With r²SCAN, we obtain for KMnTe2 (I-4m2) a formation energy of -0.74 eV per atom.
Calculations on wurtzite LiBr (P6_3mc) with r²SCAN yield a formation energy of -1.74 eV per atom. In experiments on LiBr (NaCl type, Fm-3m), the formation enthalpy is -83.9 kcal/mol (298 K).
With r²SCAN, we obtain for Mn2IrTe (P4/nmm) a formation energy of -0.45 eV per atom.
Calculations on RaSrB2O5 (P4/nbm) with r²SCAN yield a formation energy of -2.90 eV per atom.
Calculations on LiF (P6_3/mmc) with r²SCAN yield a formation energy of -3.15 eV per atom. Measurements on LiF (rock-salt, Fm-3m) find a formation enthalpy of -146.3 kcal/mol.
With r2SCAN+U, we obtain for FeF3 (P6_322) a formation energy of -2.62 eV per atom. Experiment gives FeF3 (D0_12, R-3c) a formation enthalpy of -1041.8 kJ/mol, or -2.6994 eV/atom (298 K).
Calculations on BaLaMgO2(BO3) (P4bm) with r²SCAN yield a formation energy of -3.18 eV per atom.
With r²SCAN, we obtain for CsCl-type TiFe a formation energy of -0.23 eV per atom. As measured, it has a formation enthalpy of -45 kJ/mol (at 298 K, by solution calorimetry).
With r²SCAN, we obtain for B2 ZrOs a formation energy of -0.62 eV per atom.
With r²SCAN, we obtain for NaMn2GaO4 (I-42m) a formation energy of -1.95 eV per atom.
With PBE, we obtain for Heusler Ni2MnSb (Fm-3m) a formation energy of -0.09 eV per atom.
With r²SCAN, we obtain for MnFeO2 (Cc) a formation energy of -1.59 eV per atom.
Calculations on SrH2SiO4 (I-42d) with r²SCAN yield a formation energy of -2.42 eV per atom.
Calculations on MnNiSn (Cmcm) with r²SCAN yield a formation energy of -0.18 eV per atom.
With r²SCAN, we obtain for Ag6Mo2O7IF3 (P3m1) a formation energy of -1.35 eV per atom.
Calculations on Fe3In2F15 (P4/mmm) with r2SCAN+U yield a formation energy of -2.66 eV per atom.
With r²SCAN, we obtain for SrTcO3 (Pm-3m) a formation energy of -2.42 eV per atom.
With r²SCAN, we obtain for YZnPO (R-3m) a formation energy of -2.06 eV per atom.
With r²SCAN, we obtain for L21 Ni2MnSn a formation energy of -0.24 eV per atom. Experiment gives Ni2MnSn (Fm-3m) a formation enthalpy of -118.8 kJ/mol (298 K, direct reaction calorimetry).
With r²SCAN, we obtain for MnNi3Ga (I4mm) a formation energy of -0.30 eV per atom.
With r2SCAN+U, we obtain for CsFeF4 (P4/mmm) a formation energy of -2.84 eV per atom.
With r²SCAN, we obtain for TiP-type HfP a formation energy of -1.44 eV per atom.
Calculations on Li3Co5Fe2Se10 (P-4m2) with r²SCAN yield a formation energy of -0.54 eV per atom.
With r²SCAN, we obtain for NaMn2FeO4 (I-42m) a formation energy of -1.84 eV per atom.